1. Ti2RuNiBi2 in I-42d: r²SCAN theoretical direct gap E<sub>g</sub>,dir 0.630 eV
2. trigonal BiInRbH in P3m1, at the lattice parameters of RbGaBiH: GGA-PBEsol theoretical direct gap E<sub>g</sub>,dir 0.342 eV
3. alpha-lead(II) oxide: r2SCAN+rVV10 theoretical direct gap E<sub>g</sub>,dir 2.602 eV; vs experimental value: smallest direct gap 2.84 eV (300 K, optical absorption)
4. monoclinic scandium dioxide (ScO<sub>2</sub>) in C2/m, ε<sub>biax</sub> = +1.2% in the (001) plane: HSE12 theoretical direct gap E<sub>g</sub>,dir 6.008 eV, reciprocal of the direction-averaged inverse hole effective mass 1.639 m0, E<sub>strain</sub> 2.988 meV atom⁻¹, mean in-plane normal stress in the tension-positive convention 3.752 GPa